First-principles data

Cd4Se5Sn in I-4, tetragonal, on the lattice of Cd4ZnSe5 by GGA-PBEsol => theoretical band gap E_g 1.1 eV
Au3Y4Zn in P4/mmm, tetragonal, -3% biaxial strain in the (001) plane by LDA (VWN) => DOS within ~0.2 eV of E_F 0.698 states/eV per atom
Al4C2SeSn in P-6m2, hexagonal by r²SCAN => average volume per atom 14 A^3/atom
CoNi3Pt4Si4 in Pm, monoclinic, +1.5% biaxial strain in the (001) plane by r²SCAN => maximum first-shell Ni–neighbour separation r_max 2.848 Å, relative change in the (001) interplanar spacing -1.542 %
Ge2Pd2Y in P4/nmm, tetragonal by PET-OMat-S (machine-learned potential) => average volume per atom 19 A^3/atom
cubic perovskite F3MnTl by WC => maximum spin magnetic moment on a single atom 4.309 μB [lab value: ordered moment = 4.9 μB (for Mn, neutron powder diffraction)]
InPtSi in P4/nmm, tetragonal by r²SCAN => DOS within ~0.2 eV of E_F 0.294 states/eV per atom
TaNb2Ru8Co in Cm, -0.5% biaxial strain in the (001) plane by MACE-MPA-0 (machine-learned potential) => average volume per atom 15 A^3/atom
Pb6S2SeTe3 in C2/m, monoclinic by SevenNet-0 (machine-learned potential) => average volume per atom 32 A^3/atom
beta-Li3O4P, -3% uniaxial strain along [100], other dimensions held by GGA-PBEsol (remark: without LO-TO splitting) => highest optical phonon frequency at Γ 1031 cm^-1 [lab value: unstrained Li3O4P (Pmn21): highest zone-centre phonon = 1093 cm⁻¹ (powder, infrared absorption)]
HfO6Pb2Sr in F-43m, cubic by r2SCAN+rVV10 => average volume per atom 14 A^3/atom
NiPd2Sb4 in R-3m, rhombohedral by r²SCAN => formation energy from the elements -0.2 eV/atom
CN3Si4 in Cmmm, orthorhombic by PET-MAD-S 1.6 (machine-learned potential) => K_0 219 GPa
Ca2N2Ni in C2/m, monoclinic, +0.5% uniaxial strain along [010] by r²SCAN => maximum first-shell Ni–neighbour separation r_max 1.898 Å
Cu15Pt in P-6m2, hexagonal by EAM (force field) (remark: without LO-TO splitting) => highest optical phonon frequency at Γ 278 cm^-1
HfTe5 in Cmcm, orthorhombic, -4.5% uniaxial strain along [100], other dimensions held by rev-vdW-DF2 => stress along the uniaxial loading direction (positive for tension) -3.729 GPa
PdPt6Ti in C2/m, monoclinic by r²SCAN => mass density 18.11 g/cm³, mean nearest-neighbour (NN) spacing 2.737 Å, a 8.842 Å, lattice constant b 3.900 Å, lattice constant c 7.878 Å, interaxial angle β in the conventional cell 116.6 deg
Bi3CsMg4 in P4/mmm, tetragonal by GGA-PBEsol => formation energy from the elements -0.4 eV/atom
O10Sn3Sr4 in I4/mmm, tetragonal by WC (remark: doubtful: it includes the strain energy of another functional's geometry) => formation energy from the elements -2.4 eV/atom
CoPt5Zn4 in P4/mmm, tetragonal, +0.5% biaxial strain in the (001) plane by r²SCAN => net magnetic moment μ 0.3 μB/atom
LiNiSc2 in P4/mmm, tetragonal by GGA-PBEsol => DOS within ~0.2 eV of E_F 0.839 states/eV per atom, average electron speed at the Fermi level 2.964 10⁵ m/s
Rh2Ni4In7Sn in Pm by GGA-PBEsol => formation energy from the elements -0.1 eV/atom
HfIn2MgO6 in R-3, rhombohedral by TPSS => average volume per atom 13 A^3/atom
Cr4NiGaS8 in F-43m by vdW-DF => DOS within ~0.4 eV of E_F 0.402 states/eV per atom, spin polarization near the Fermi level 70.01 %, maximum spin magnetic moment on a single atom 2.873 μB
TaVW2 in Fm-3m by vdW-DF2 => K_0 217 GPa
Co4CuFePt6 in Pmm2, orthorhombic by HSE (remark: doubtful: the cell isn't fully relaxed) => formation energy from the elements -0.5 eV/atom
Cr4MnW in Pmma, orthorhombic by GGA-PBEsol => mass density 10.12 g/cm³, mean nearest-neighbour (NN) spacing 2.455 Å, a 4.724 Å, lattice constant b 4.678 Å, lattice constant c 6.634 Å, ⟨d_NN⟩ (Mn site, 16-fold coordination) 2.772 Å
Cu3InS6 in Cmmm, orthorhombic by MACE-MPA-0 (machine-learned potential) (remark: doubtful: it relaxed to a cell whose proportions differ from the given one's by over 8%) => average volume per atom 19 A^3/atom
Cs4Sn2Cl4IBr3 in Amm2 by DD-RSH-CAM (remark: doubtful: the k-mesh, or the interpolation on it, may be too coarse) => strong-absorption onset (α = 10 μm⁻¹) 3.056 eV, 589 nm reflectivity 10.89 %, refractive index at 589 nm 1.985, extinction coefficient at 589 nm 0.000
PSb3Ti in Pm, monoclinic by GGA-PBEsol => DOS within ~0.2 eV of E_F 0.657 states/eV per atom
Lu5BiSe4 in Immm by PET-OMat-S (machine-learned potential) => average volume per atom 24 A^3/atom
GeBi2S2Te2 in Pmm2 by HSE => formation energy from the elements -0.1 eV/atom